Simulation summary

1. tetragonal strontium dicarbide (I4/mmm), under uniaxial strain of +2% in the [001] direction: DFT-PBE (remark: without LO-TO splitting) maximum zone-center phonon frequency (no LO-TO splitting) 1847 cm-1; vs expt.: unstrained SrC2 (I4/mmm): highest zone-centre phonon = 1852 cm⁻¹ (Raman)
2. LaScAl2O6 (P-3m1): DFT-PBEsol (remark: without LO-TO splitting) maximum zone-center phonon frequency (no LO-TO splitting) 840 cm-1
3. MgIn3 (P4/mmm), P4/mmm before relaxation: SevenNet-l3i5 (machine-learned potential) (remark: without LO-TO splitting) maximum zone-center phonon frequency (no LO-TO splitting) 149 cm-1
4. MoWO5 (I4mm): PET-OMat-S (machine-learned potential) (remark: without LO-TO splitting) maximum zone-center phonon frequency (no LO-TO splitting) 926 cm-1
5. lanthanum scandate (P3m1): DFT-PBE (remark: without LO-TO splitting) maximum zone-center phonon frequency (no LO-TO splitting) 569 cm-1
6. ε-indium monoselenide (P-6m2), ε_biax = -2.4% in the (0001) plane: DFT (LDA) (remark: without LO-TO splitting) maximum zone-center phonon frequency (no LO-TO splitting) 241 cm-1; vs expt.: unstrained InSe (P-6m2): highest zone-centre phonon = 226 cm⁻¹ (Raman scattering)
7. ordered AlAs0.75Sb0.25 (R3m), ε_biax = -2% in the (0001) plane: DFT-PBE (remark: without LO-TO splitting) maximum zone-center phonon frequency (no LO-TO splitting) 375 cm-1
8. RuCo2NiSi8 (P2/m): SevenNet-l3i5 (machine-learned potential) (remark: without LO-TO splitting) maximum zone-center phonon frequency (no LO-TO splitting) 374 cm-1
9. TaMoC2 (P4/mmm): AM05 (remark: without LO-TO splitting) maximum zone-center phonon frequency (no LO-TO splitting) 615 cm-1
10. ordered Cd0.5Zn0.5Se (P3m1): DFT (LDA) (remark: without LO-TO splitting) maximum zone-center phonon frequency (no LO-TO splitting) 225 cm-1
11. B2 MgAg (Pm-3m), ε_biax = -1.5% in the (111) plane: SevenNet-0 (machine-learned potential) (remark: without LO-TO splitting) maximum zone-center phonon frequency (no LO-TO splitting) 187 cm-1
12. zirconium(IV) nitride (I-43d): MACE-MPA-0 (machine-learned potential) (remark: without LO-TO splitting) maximum zone-center phonon frequency (no LO-TO splitting) 541 cm-1
13. CoCl2, sheet, +2.4% biaxial strain in its plane: PET-OMat-S (machine-learned potential) (remark: without LO-TO splitting) maximum zone-center phonon frequency (no LO-TO splitting) 235 cm-1
14. hcp cobalt (P6_3/mmc), ε_biax = +1.6% in the (0001) plane: DFT-r2SCAN (remark: without LO-TO splitting) maximum zone-center phonon frequency (no LO-TO splitting) 117 cm-1
15. MgCuO2 (P-6m2): SevenNet-l3i5 (machine-learned potential) (remark: without LO-TO splitting) maximum zone-center phonon frequency (no LO-TO splitting) 489 cm-1
16. NbW3Se8 (P-6m2), ε_biax = +3% in the (0001) plane: r2SCAN+rVV10 (remark: without LO-TO splitting) maximum zone-center phonon frequency (no LO-TO splitting) 304 cm-1